Task: estimate the r²SCAN+rVV10 result for the (101) NaZnBi surface [Pnma].
Answer: vacuum work function 3.30 eV

Q: What does DFT (r2SCAN) give for the (110) full-Heusler Fe$_{2}$TiSb surface?
A: The vacuum work function is 4.30 eV.

Task: estimate the DFT (PBEsol) result for the (110) surface of Mg2Pd2H [Cmce].
Answer: vacuum work function 3.66 eV

Q: What does DFT (r2SCAN) give for the (10$\bar{1}$2) Co$_{2}$NiGa$_{3}$ surface [P$\bar{3}$m1]?
A: The vacuum work function is 4.80 eV.

Task: estimate the r²SCAN+rVV10 result for the (100) surface of CdPbAs8 [P-1].
Answer: vacuum work function 4.82 eV

Task: estimate the DFT (r2SCAN) result for the (110) TaMn surface [P4/nmm].
Answer: vacuum work function 4.40 eV

Q: What does DFT (r2SCAN) give for the (010) chromium monoboride surface [Cmcm]?
A: The vacuum work function is 4.34 eV.
As measured, CrB (Cmcm) has a work function of 3.02 eV (extrapolated to 0 K from linear high-temperature dependence).

Q: What does DFT (r2SCAN) give for the (10$\bar{1}$0) Co$_{2}$Ga$_{3}$ surface [P$\bar{3}$m1]?
A: The vacuum work function is 4.35 eV.

Task: estimate the DFT (r2SCAN) result for the (21-30) surface of HfNbMn3Zn [P63mc].
Answer: vacuum work function 3.82 eV

Task: estimate the DFT (r2SCAN) result for the (10$\bar{1}$0) chromium(II) telluride surface [P6$_{3}$/mmc].
Answer: vacuum work function 4.46 eV

Task: estimate the DFT (r2SCAN) result for the (10$\bar{1}$0) HfNbMn$_{3}$Fe surface [P6$_{3}$mc].
Answer: vacuum work function 4.00 eV

Q: What does DFT (r2SCAN) give for the (101) Sc$_{3}$PtC$_{4}$ surface [Immm]?
A: The vacuum work function is 2.93 eV.

Task: estimate the DFT (r2SCAN) result for the (011) TaAsTe surface [Immm].
Answer: vacuum work function 4.93 eV

Task: estimate the DFT (r2SCAN) result for the (10$\bar{1}$0) AcCrGe$_{3}$ surface [P6$_{3}$/mmc].
Answer: vacuum work function 3.63 eV

Task: estimate the DFT (r2SCAN) result for the (110) L12 Fe$_{3}$Ga surface [Pm$\bar{3}$m].
Answer: vacuum work function 4.13 eV

Q: What does DFT (r2SCAN) give for the (101) surface of Mn2GaGe [P4/mmm]?
A: The vacuum work function is 4.06 eV.

Task: estimate the DFT (r2SCAN) result for the (112) NaCr$_{3}$Se$_{5}$ surface [Cmcm].
Answer: vacuum work function 5.17 eV

Task: estimate the DFT (r2SCAN) result for the (10$\bar{1}$3) Co$_{2}$NiZnGa$_{2}$ surface [P$\bar{3}$m1].
Answer: vacuum work function 4.74 eV

Task: estimate the DFT (r2SCAN) result for the (10-17) surface of Fe5Co2 [R-3m].
Answer: vacuum work function 4.92 eV

Task: estimate the DFT (PBEsol) result for the (21$\bar{1}$) ZrTaCo$_{2}$ surface [P2$_{1}$/m] (spin-restricted).
Answer: vacuum work function 4.33 eV

Q: What does DFT (r2SCAN) give for the (20$\bar{1}$) Sc$_{2}$Fe surface [P$\bar{1}$]?
A: The vacuum work function is 3.00 eV.

Q: What does DFT (r2SCAN) give for the (010) LaThCo$_{4}$B$_{4}$ surface [Cmmm] (spin-restricted)?
A: The vacuum work function is 2.23 eV.

Q: What does DFT (r2SCAN) give for the (310) A15 Nb$_{3}$Si surface [Pm$\bar{3}$n]?
A: The vacuum work function is 3.95 eV.

Task: estimate the DFT (r2SCAN) result for the (100) Cr$_{5}$PdGa$_{6}$ surface [Immm].
Answer: vacuum work function 4.50 eV

Q: What does DFT (r2SCAN) give for the (111) Y$_{3}$VPd$_{12}$ surface [Im$\bar{3}$m]?
A: The vacuum work function is 4.17 eV.

Q: What does DFT (r2SCAN) give for the (221) CsCl-type nickel monoaluminide surface (spin-restricted)?
A: The vacuum work function is 4.61 eV.
Experimentally, NiAl (CsCl structure (B2), Pm-3m) has a work function of 4.81 eV ((110) face, photoemission low-energy cutoff).

Task: estimate the r²SCAN+rVV10 result for a (010) slab of Co$_{2}$MnO$_{5}$(OH) [Pmn2$_{1}$].
Answer: vacuum work function 6.33 eV

Task: estimate the DFT (r2SCAN) result for the (31$\bar{2}$) FePd$_{6}$Au surface [C2/m].
Answer: vacuum work function 5.04 eV

Q: What does DFT (r2SCAN) give for the (013) NbMnSi surface [Pnma]?
A: The vacuum work function is 4.33 eV.

Task: estimate the DFT (r2SCAN) result for the (100) BaCaNi$_{3}$Ge$_{2}$ surface [Pmma] (spin-restricted).
Answer: vacuum work function 3.49 eV

Task: estimate the r²SCAN+rVV10 result for the (110) surface of rock-salt SnS [Fm-3m].
Answer: vacuum work function 4.04 eV
In experiments on SnS (Pnma), the work function is 4.32 eV (single crystal, 300 K, XPS secondary electron cutoff).

Q: What does DFT (r2SCAN) give for the (10$\bar{1}$2) TiP-type HfAs surface?
A: The vacuum work function is 3.54 eV.